Task: estimate the HSE06 hybrid DFT result for lithium cadmium nitride (Li4CdN2) (C2/m) ((0001) in-plane biaxial strain of -1.2%).
Answer: computed band gap E_g 1.4 eV

Q: What does MACE-MPA-0 (machine-learned potential) give for lanthanum yttrium copper oxide (La2YCu3O6) (C2/m)?
A: The G_VRH is 33.55 GPa, the modulus of elasticity (Hill average) is 90.90 GPa, the ν_H is 0.355, the longitudinal sound speed in the polycrystalline material is 5.373 km s⁻¹, the v_t (polycrystal) is 2.549 km s⁻¹ and the Θ_D (elastic) is 328.8 K.

Q: What does PET-OMat-S (machine-learned potential) give for InGa4Sb5 (Imm2)?
A: The volume per atom is 31 Å3/atom.

Task: estimate the HSE06 hybrid DFT result for rubidium potassium sodium antimonide (RbKNaSb) (P-6m2).
Answer: B_0 14 GPa

Experimentally, ZnSnF6 (R-3) has a volume of 13.55 Å³/atom (diffraction).
Task: estimate the BLYP result for zinc hexafluorostannate (ZnSnF6) (R-3).
Answer: volume per atom 14 Å3/atom

Task: estimate the BLYP result for Pt2Si3 (P-3m1).
Answer: density of electronic states g(E) within roughly 0.2 eV on either side of the Fermi level 0.485 states/eV per atom

Task: estimate the HSE06 hybrid DFT result for barium strontium magnesium germanide (Ba4Sr3MgGe4) (Pm) (+2.25% (001) biaxial strain, out-of-plane dimension fixed).
Answer: computed band gap E_g 0.5 eV

Task: estimate the r2SCAN+D4 result for ordered AlGaSe1.5Te1.5 (P2/m).
Answer: density of electronic states g(E) within roughly 0.2 eV on either side of the Fermi level 0.242 states/eV per atom

Q: What does r2SCAN meta-GGA give for tin magnesium oxide (SnMg4O5) (I4/mmm)?
A: The formation energy from the elements is -2.4 eV/atom.

Q: What does mBJ give for Rb2LaInO4 (P2/m) (on the lattice of Rb2LaYO4)?
A: The computed band gap E_g is 3.7 eV.

Q: What does r2SCAN meta-GGA give for ordered TiSi1.25Ge0.75 (Cm)?
A: The computed band gap E_g is 0.0 eV.

Q: What does mBEEF give for N1 P1 Ti3 (I4/mcm) (remark: doubtful: it includes the strain energy of another functional's geometry)?
A: The formation energy from the elements is -1.2 eV/atom.